Simulation summary

We ran revTPSS on Zr3MnO (space group Pm-3m) and found that its total magnetic moment per atom is 0.58 μB per atom.
When YTiAl4 (space group F-43m) is calculated with HSE, the theoretical energy gap is 0.00 eV.
We ran PBEsol on HSE06 bands with spin–orbit coupling on CuAu-ordered GaAlN2 and found that its 300 K electron mobility averaged over x, y and z is 1102 cm² V⁻¹ s⁻¹, its in-plane (basal) electron mobility at room temperature is 1180 cm² V⁻¹ s⁻¹, its electron mobility parallel to c at room temperature is 945.8 cm² V⁻¹ s⁻¹, its orientation-averaged mobility of holes at room temperature is 69.30 cm² V⁻¹ s⁻¹, its mobility of holes parallel to the basal plane at room temperature is 73.76 cm² V⁻¹ s⁻¹ and its c-axis hole mobility at room temperature is 60.36 cm² V⁻¹ s⁻¹. Experimentally, Al0.5Ga0.5N (alloy, P63mc) has an electron mobility of 33.6 cm²/(V s) (film, doped, 1.4e+18 carriers per cm³, 295 K, Hall mobility, van der Pauw Hall effect) and an electron mobility of 74 cm²/(V s) (film, 4.4e+18 carriers per cm³, n-type, Si-In co-doped). Experimentally, Al0.5Ga0.5N (alloy, wurtzite, P63mc) has a hole mobility of 2.7 cm²/(V s) (film, 2.2e+17 carriers per cm³, p-type, Mg-doped, on AlN/sapphire template).
We ran r2SCAN-L on TlInCd2F4Cl2 (space group I4mm) (2 GPa) and found that its theoretical smallest direct gap is 2.659 eV.
We ran HSE on Cd3Zn3S4Se2 (space group P3m1) and found that its theoretical smallest direct gap is 2.219 eV and its hole effective mass (harmonic mean over directions) is 0.428 mₑ.
We ran PET-OMat-S+D3(BJ) (machine-learned potential) on CsKSe (space group F-43m) and found that its K_0 is 15 GPa.
We ran WC on BaPbSe2 (space group R-3m) (remark: doubtful: it includes the strain energy of another functional's geometry) and found that its formation enthalpy is -1.27 eV atom⁻¹.
We ran rVV10 on VIr3 (space group Pm-3m) (9 GPa) and found that its theoretical energy gap is 0.00 eV.
We ran RS-DDH on ZnAl2SeTe3 (space group P1) (uniaxial [001] strain of -1.5%) and found that its theoretical smallest direct gap is 2.566 eV.
We ran PET-OMAD-S (machine-learned potential) on D022 VNi3 (biaxial ε_∥ = +1.5%, (001) plane) (remark: without LO-TO splitting) and found that its highest Γ-point phonon frequency is 267 1/cm.
When scandium(III) phosphate (ScPO4) (space group Cmmm) is calculated with GGA-PBEsol, the K_0 is 227 GPa.
When YScCu (space group P4/nmm) is calculated with optB88-vdW, the theoretical energy gap is 0.00 eV.
When Ti2SiN (space group P6_3/mmc) is calculated with GGA-PBEsol, the formation enthalpy is -1.37 eV atom⁻¹.
We ran GGA-PBEsol on V2WTi2 (space group R-3m) and found that its resistivity ρ at 300 K is 48.9 μΩ-cm.
When BaSrSc4In2Ga2 (space group Amm2) is calculated with GGA-PBEsol, the mean density of states in a window of roughly ±0.2 eV centred on E_F is 1.203 states/eV per atom, the isotropic shear modulus μ (Hill approximation) is 22.18 GPa, the polycrystalline Young's modulus (Hill) is 57.58 GPa, the Poisson's ratio (Voigt–Reuss–Hill average) is 0.298, the v_L (polycrystal) is 4.028 km/s and the polycrystalline transverse sound velocity is 2.161 km/s.
When SiGe4C (space group P3m1) (uniaxial [1-100] strain of +2.25%) is calculated with PET-MAD-S 1.6 (machine-learned potential) (remark: without LO-TO splitting), the highest Γ-point phonon frequency is 639 1/cm.
When InGa3As4 (space group Pmm2) is calculated with LDA, the cell volume per atom is 23.5 Å^3/atom.
We ran GGA-PBEsol on Cu7Al (space group P-6m2) and found that its ρ is 8.410 g/cc, its mean nearest-neighbor separation is 2.535 Å, its length of lattice vector a is 5.092 Å, its c lattice constant is 4.148 Å and its mean distance d_avg of the 12 nearest atoms from the Cu site is 2.544 Å.
When ScHfCo4 (space group F-43m) is calculated with SCAN+rVV10, the cell volume per atom is 12.7 Å^3/atom.
We ran LAK on W2Mo4RuAg (space group Pmmm) (remark: doubtful: it includes the strain energy of another functional's geometry) and found that its formation enthalpy is 0.37 eV atom⁻¹.
We ran GGA-PBEsol on Hf2SnGeO8 (space group Cmm2) and found that its formation enthalpy is -2.56 eV atom⁻¹.
When CdMgPtSb (space group F-43m) is calculated with N12, the frequency of the lowest Γ-point optical mode (negative values denote imaginary frequencies) is 39.30 1/cm.
We ran r²SCAN on Zr2Ru3In (space group P4/mmm) and found that its theoretical energy gap is 0.00 eV.
We ran GGA-PBEsol on In4AlSb5 (space group R3m) and found that its frequency of the lowest Γ-point optical mode (negative values denote imaginary frequencies) is 25.25 1/cm.